compound	space group	system	experiment	functional	result
Ca3WO6	P21/c	-	formation enthalpy = -2933 kJ/mol (298 K)	HSEsol	formation energy -2.93 eV/atom
Zr$_3$Fe$_3$SiP$_2$	P$\bar{6}$2m, hexagonal	-	-	DFT-r2SCAN	bulk modulus 162 GPa
Y$_7$As$_3$Se$_6$	P$\bar{3}$1m, trigonal	-	-	DFT-r2SCAN	shear modulus 37 GPa; Young's modulus 90 GPa
Ta$_2$WC$_3$	P6$_3$/mmc, hexagonal	-	-	DFT-r2SCAN	formation energy -0.41 eV/atom
Ti$_7$Al$_{13}$	Pmmm, orthorhombic	-	-	DFT-r2SCAN	shear modulus 84 GPa; Young's modulus 202 GPa
Hf$_2$TaO$_5$N	P$\bar{1}$, triclinic	-	-	DFT-HSE06	net magnetic moment 0.00 μB/atom
YZr$_2$VO$_8$	I$\bar{4}$2m, tetragonal	-	-	DFT-HSE06	calculated band gap 4.00 eV
Mg$_9$Sb$_2$Te$_6$	P$\bar{4}$2m, tetragonal	-	-	r2SCAN+rVV10	net magnetic moment 0.00 μB/atom
ScTaC$_2$	I4$_1$/amd, tetragonal	-	-	DFT-r2SCAN	shear modulus 193 GPa; Young's modulus 460 GPa
NaLi$_2$Sr$_8$Cu$_2$Si$_4$Cl$_5$	P2/m, monoclinic	-	-	r2SCAN+rVV10	net magnetic moment 0.00 μB/atom
Rh$_2$FeGa	Fm$\bar{3}$m, cubic	(110) surface plane	-	DFT-r2SCAN	work function 4.72 eV
BeMoO$_4$	I$\bar{4}$, tetragonal	-	-	DFT-HSE06	calculated band gap 5.55 eV
Ti$_8$ON$_4$	P$\bar{4}$m2, tetragonal	-	-	DFT-HSE06	calculated band gap 0.00 eV
Hf$_4$TaC$_4$N	I4/m, tetragonal	(001) surface plane	-	DFT-r2SCAN	work function 3.17 eV
LiMn$_{11}$Ge$_{11}$O$_{32}$(CO$_4$)	P1, triclinic	-	-	DFT-HSE06	calculated band gap 1.87 eV
CuPdO$_2$	Pmna, orthorhombic	-	-	DFT-r2SCAN	bulk modulus 174 GPa
ZnBe$_2$Te$_3$	Cc, monoclinic	-	-	DFT-r2SCAN	volume 24.5 Å³/atom
Ti$_9$Pt$_7$N$_2$	Pm$\bar{3}$m, cubic	(111) surface plane	-	DFT-r2SCAN	surface energy 2.12 J/m2
RuReSiO8	C222_1	-	-	r2SCAN+rVV10	volume 15.8 Å³/atom
CaLuYO4	Pnma	-	-	an estimate of Ce³⁺'s light (PBEsol ΔSCF and a learned potential's force constants, scaled to measurement)	estimated energy of Ce³⁺'s 5d-4f emission 2.63 eV
Hg3(BO3)2	R-3c	-	-	DFT-r2SCAN	calculated band gap 3.10 eV
W$_2$SiS$_6$	P2, monoclinic	-	-	r2SCAN+rVV10	shear modulus 20 GPa; Young's modulus 49 GPa
ThRh	Cmcm, orthorhombic	-	formation enthalpy = -232.6 kJ/mol, or -1.205 eV/atom (orthorhombic, 298 K)	DFT-r2SCAN	formation energy -1.00 eV/atom
CuMgZn$_8$S$_9$I	Pmc2$_1$, orthorhombic	(010) surface plane	-	r2SCAN+rVV10	ionization energy 4.39 eV
ZnSiS$_3$	P$\bar{1}$, triclinic	-	-	DFT-HSE06	net magnetic moment 0.00 μB/atom
Ca$_2$Ir$_2$In	Immm, orthorhombic	-	-	DFT-r2SCAN	shear modulus 40 GPa; Young's modulus 104 GPa
Rb$_2$Ga$_2$O(BO$_3$)$_2$	P2$_1$/c, monoclinic	-	-	G0W0 from r2SCAN (with r2SCAN's spin-orbit coupling added)	calculated least direct gap by G0W0 with spin-orbit coupling 7.06 eV; calculated excess of the least direct gap over the band gap by G0W0 with spin-orbit coupling 0.00 eV
AuIn$_{15}$Mo$_8$O$_{48}$	Cm, monoclinic	-	-	r2SCANh	net magnetic moment 0.00 μB/atom
Na$_2$SnSe$_2$S	C2/m, monoclinic	-	-	DFT-r2SCAN	volume 23.2 Å³/atom
FeCo$_2$Zn	Fm$\bar{3}$m, cubic	-	-	DFT-r2SCAN	shear modulus 70 GPa; Young's modulus 185 GPa
Bi$_2$RhIrSe$_2$	P2$_1$, monoclinic	-	-	DFT-HSE06	calculated band gap 0.72 eV
Rb$_2$BiSbTe$_4$	R$\bar{3}$m, rhombohedral	-	-	HSE06 with spin-orbit coupling	excess of the least direct gap over the band gap by HSE06 with spin-orbit coupling 0.30 eV; narrowing of HSE06's band gap by spin-orbit coupling 0.48 eV